Calculated properties

Calculations on Cs2PbCl2Br2 in I4/mmm with DFT (PBEsol) yield an average volume per atom of 39.9 Å^3/atom.

With r2SCAN meta-GGA, we obtain for Hf3Ir2RhAl3 in P-62m an average volume per atom of 16.9 Å^3/atom.

Experimentally, Ag3O4 (P21/c) has a volume of 12.84 Å³/atom (diffraction). Calculations on Ag3O4 in P2_1/c with r2SCAN meta-GGA yield an average volume per atom of 13.1 Å^3/atom.

With MACE-MPA-0+D3(BJ) (machine-learned potential), we obtain for ScBiSb2Se6 in Cm an average volume per atom of 26.2 Å^3/atom.

With DFT (PBEsol), we obtain for Zr4CoGa in P4/mcc an average volume per atom of 18.8 Å^3/atom.

With SG4, we obtain for LaPtPd4 in Cmmm an average volume per atom of 17.9 Å^3/atom.

With r2SCAN meta-GGA, we obtain for SnSi7GeC in Cm an average volume per atom of 19.3 Å^3/atom.

Calculations on TaWMoSi6 in I4mm with DFT (PBEsol) yield an average volume per atom of 13.7 Å^3/atom.

In the lab, Ba3Nb2O8 (R-3m) shows a volume of 17.29 Å³/atom (diffraction). Calculations on palmierite-type Ba3Nb2O8 in R-3m with MACE-MPA-0 (machine-learned potential) yield an average volume per atom of 18.4 Å^3/atom.

With PET-MAD-S 1.6 (machine-learned potential), we obtain for Lu2MoO6 in I-42m an average volume per atom of 13.4 Å^3/atom.

Calculations on Co2PdAu5Ni6 in C2 with EAM (force field) yield an average volume per atom of 13.5 Å^3/atom.

With PET-OMAD-S (machine-learned potential), we obtain for Be2Cd2Sn3PbAs8 in C2 an average volume per atom of 25.1 Å^3/atom.

With DFT (PBEsol), we obtain for Ti4Cu2AlPt3 in Amm2 an average volume per atom of 14.4 Å^3/atom.

With MS1, we obtain for K2NaP in Cmcm an average volume per atom of 30.9 Å^3/atom.

Calculations on Mn2Pd3 in I4/mmm with DFT (PBEsol) (remark: not the ground state) yield an average volume per atom of 14.4 Å^3/atom.

Calculations on Cu2RuPtZn in C2 with PET-OMAD-S (machine-learned potential) yield an average volume per atom of 13.0 Å^3/atom.

With r2SCAN+rVV10, we obtain for Zr2TiSe3Te3 in Cm an average volume per atom of 27.4 Å^3/atom.

Calculations on Ge3SiO8 in P2/m with vdW-DF3-opt1 yield an average volume per atom of 9.0 Å^3/atom.

With PET-OMAD-S (machine-learned potential), we obtain for La3Cu2Zn in P4/mmm an average volume per atom of 23.6 Å^3/atom.

Calculations on TiPdAl in P6_3/mmc with EAM (force field) yield an average volume per atom of 17.0 Å^3/atom.

With DFT (PBEsol), we obtain for Mg4Rh2Ag3 in P-3m1 an average volume per atom of 16.0 Å^3/atom.

With DFT (PBEsol), we obtain for HfTa4Si3 in I4/mcm an average volume per atom of 15.9 Å^3/atom.

Calculations on Ti8C6SbAs in P2/m with r2SCAN meta-GGA yield an average volume per atom of 12.2 Å^3/atom.

Calculations on Rh2As2TeSe in P2_1 with BEEF-vdW yield an average volume per atom of 19.6 Å^3/atom.

With r2SCAN meta-GGA, we obtain for MgPd2Zn5 in C2/m an average volume per atom of 15.0 Å^3/atom.

With HSE06 hybrid DFT, we obtain for GaVO4 in Cmcm an average volume per atom of 11.5 Å^3/atom.

Calculations on CoCu3Au4In4 in P2/m with PET-OMat-S (machine-learned potential) yield an average volume per atom of 19.4 Å^3/atom.

Calculations on Sc4ZrCu5 in P4/mmm with r2SCAN meta-GGA yield an average volume per atom of 17.0 Å^3/atom.

With DFT (PBEsol), we obtain for Cr2MnZnF8 in C2/m (remark: not the ground state) an average volume per atom of 12.5 Å^3/atom.

With SOGGA, we obtain for LiLuSeS in P1 an average volume per atom of 19.8 Å^3/atom.

Calculations on Ga6AsP5 in R3 with MS2 yield an average volume per atom of 21.1 Å^3/atom.

With r2SCAN+SOC, we obtain for GeSi6C in R3m an average volume per atom of 18.1 Å^3/atom.